Simulation summary

With DFT (r2SCAN), we obtain for CuGaSTe (Cc, #9) a r2SCAN-calculated ε_inf of 9.73.
Calculations on stannite CdCu2SiTe4 with DFT (r2SCAN) yield a r2SCAN-calculated ε_inf of 10.82.
Calculations on ordered Cd0.75Zn0.25Se (P-43m, #215) with DFT (r2SCAN) yield a r2SCAN-calculated ε_inf of 6.53.
With DFT (r2SCAN), we obtain for GeRb2Se3 (C2/m, #12) a r2SCAN-calculated ε_inf of 3.97.
With DFT (r2SCAN), we obtain for LiNbO3-type magnesium titanate (R3c, #161) a r2SCAN-calculated ε_inf of 4.69.
Calculations on Cd2Sn2AsP3 (C2) with DFT (r2SCAN) yield a r2SCAN-calculated ε_inf of 11.35.
With DFT (r2SCAN), we obtain for ordered Mg0.5Cd0.5S (P-4m2, #115) a r2SCAN-calculated ε_inf of 4.52.
Experimentally, In2O3 (Ia-3) has an electronic permittivity of 4.08 (single crystal). With DFT (r2SCAN), we obtain for corundum-type indium oxide (R-3c, #167) a r2SCAN-calculated ε_inf of 4.47.
Measurements on Sb2Se3 (Pnma) find an electronic permittivity of 13.7 (in the basal plane). With DFT (r2SCAN), we obtain for orthorhombic antimony selenide a r2SCAN-calculated ε_inf of 14.94.
Calculations on Ba3O9Te2 (P6_3/mmc, #194) with DFT (r2SCAN) yield a r2SCAN-calculated ε_inf of 3.57.
With DFT (r2SCAN), we obtain for HOSc (R-3m, #166) a r2SCAN-calculated ε_inf of 5.38.
Measurements on CaCO3 (R-3c) find an electronic permittivity of 2.63 (in the basal plane, infrared reflectance). With DFT (r2SCAN), we obtain for aragonite CaCO3 (Pnma) a r2SCAN-calculated ε_inf of 2.76.